{"formula": "BiSb3STe5", "sg": "Pm, #6", "xc": "HSE06+D3(BJ)", "calculated lowest direct band-gap energy E_dir [eV]": 0.523}
{"formula": "Ag2WS4", "sg": "I-42m, #121", "case": "in the Ag2WSe4 lattice", "xc": "r2SCAN+rVV10", "calculated lowest direct band-gap energy E_dir [eV]": 1.839}
{"formula": "KB2NbO6", "sg": "R-3", "xc": "DD-r2SCANH", "calculated lowest direct band-gap energy E_dir [eV]": 5.832}
{"formula": "Cu2ZnI4", "sg": "I-42m, #121", "case": "uniaxial strain ε = -1% along [100]", "experiment": "Cu2ZnI4 (I-42m): band gap = 3.1 eV (film, optical absorption)", "xc": "WC", "calculated lowest direct band-gap energy E_dir [eV]": 1.531}
{"formula": "half-Heusler TiIrSb", "experiment": "smallest direct gap = 2.4 eV (powder, diffuse reflectance)", "xc": "SCAN", "calculated lowest direct band-gap energy E_dir [eV]": 1.982}
{"formula": "Rb3OI", "sg": "Pm-3m, #221", "xc": "DFT-HSE06", "calculated lowest direct band-gap energy E_dir [eV]": 1.669, "hole conductivity effective mass (directional harmonic mean) [mₑ]": 1.183}
{"formula": "Ag2HgGeTe4", "sg": "I-4, #82", "xc": "DFT-HSE06", "calculated lowest direct band-gap energy E_dir [eV]": 0.574}
{"formula": "2-MnP4", "case": "(010) biaxial strain, ε_∥ = +2%, ε_⊥ = 0", "experiment": "unstrained MnP4 (monoclinic 8-layer (8L), C2/c): band gap = 0.28 eV (single crystal, thermal gap, twice the resistivity activation energy, resistivity vs temperature)", "xc": "DD-RSH-CAM", "calculated lowest direct band-gap energy E_dir [eV]": 2.067}
{"formula": "Ge2BiSbSe5", "sg": "Cm, #8", "case": "uniaxial strain ε = +0.5% along [100]", "xc": "MGGAC", "calculated lowest direct band-gap energy E_dir [eV]": 0.620}
{"formula": "CdHgZn2Se4", "sg": "P-42m", "case": "on the lattice of CdHgZn2S4", "xc": "DD-RSH-CAM", "calculated lowest direct band-gap energy E_dir [eV]": 2.073}
{"formula": "NaAg3TiSe4", "sg": "P-43m, #215", "xc": "evGW0@r2SCAN", "calculated lowest direct band-gap energy E_dir [eV]": 2.731}
{"formula": "CsMg2Cd2As3", "sg": "P4mm, #99", "xc": "BLYP", "calculated lowest direct band-gap energy E_dir [eV]": 0.901}